[GGA-PBE] Ag2HgF12 [R-3]: energy of formation = -0.8 eV per atom
[r2SCAN+U] Li5Fe2Si2O9 [P-1]: energy of formation = -2.4 eV per atom
[r2SCAN+rVV10] NaRu4P4 [P4/nmm]: energy of formation = -0.6 eV per atom
[r²SCAN] Ti5WSi4 [P4/mnc, tetragonal], ISPIN = 1: energy of formation = -0.8 eV per atom
[r2SCAN+rVV10] AgClF [Pmmn, orthorhombic]: energy of formation = -0.9 eV per atom
[GGA-PBE] Li2PtS3 [C2/m]: energy of formation = -0.8 eV per atom
[r²SCAN] Li10B2N5 [Immm]: energy of formation = -0.7 eV per atom
[r²SCAN] Ag2PdF6 [P-31m, trigonal]: energy of formation = -1.4 eV per atom
[GGA-PBE] La2MoO6 [C2/c, monoclinic]: energy of formation = -2.9 eV per atom
[r2SCAN+rVV10] MgMn2As2 [P-3m1, trigonal]: energy of formation = -0.5 eV per atom
[r2SCAN+rVV10] NaAuTe2 [P4/mbm, tetragonal]: energy of formation = -0.4 eV per atom
[r²SCAN] BeNi3S4 [P-4m2]: energy of formation = -0.6 eV per atom
[r²SCAN] HfTa2W2C5 [P63/mmc, hexagonal]: energy of formation = -0.4 eV per atom
[r2SCAN+rVV10] chlorine trifluoride (ClF3) [Imm2, orthorhombic]: energy of formation = -0.7 eV per atom
[HSE06] rock-salt LiCl [Fm-3m]: energy of formation = -1.9 eV per atom [observed: formation enthalpy = -408.5 kJ/mol (compiled standard enthalpy)]
[r²SCAN] TlMnRhSe3 [Cmcm]: energy of formation = -0.6 eV per atom
[r²SCAN] Sc2Rh5AgB2 [Cmmm]: energy of formation = -0.7 eV per atom
[r2SCAN+rVV10] Co3CrO8H4 [R3]: energy of formation = -1.4 eV per atom
[r2SCAN+rVV10] NiPtTe3 [R-3m, rhombohedral]: energy of formation = -0.3 eV per atom
[GGA-PBE] Li2BaTiS4 [I-42m]: energy of formation = -1.6 eV per atom
[r²SCAN] YIr2BeB2 [Cmmm, orthorhombic]: energy of formation = -0.6 eV per atom
[r2SCAN+rVV10] Cs2AuBi [P-3m1, trigonal]: energy of formation = -0.4 eV per atom
[r²SCAN] yttrium oxysulfide (Y2O2S) [P63/mmc, hexagonal]: energy of formation = -3.5 eV per atom
[r2SCAN+U] Ba3Co2O6(O2) [P2/m, monoclinic]: energy of formation = -2.0 eV per atom
[r²SCAN] LiRhPb6 [R-3, rhombohedral]: energy of formation = -0.1 eV per atom
[r²SCAN] CrFe2Co2B5 [P21/m, monoclinic]: energy of formation = -0.3 eV per atom
[r²SCAN] V3Fe [Pm-3n]: energy of formation = -0.1 eV per atom
[r²SCAN] Ta9Ni2Os4C5 [I4/mmm, tetragonal]: energy of formation = -0.5 eV per atom
[r²SCAN] Gd2NiIr3Si4 [P-4m2]: energy of formation = -1.1 eV per atom
[HSEsol] Mg3TeSe2 [R3m, rhombohedral]: energy of formation = -1.3 eV per atom
[r²SCAN] cubic SrZrO3 [Pm-3m]: energy of formation = -3.5 eV per atom [observed: SrZrO3 (Pnma): formation enthalpy = -1767.3 kJ/mol, or -3.6634 eV/atom (298 K)]
[r²SCAN] Hf6Ti7B16 [Immm, orthorhombic]: energy of formation = -0.9 eV per atom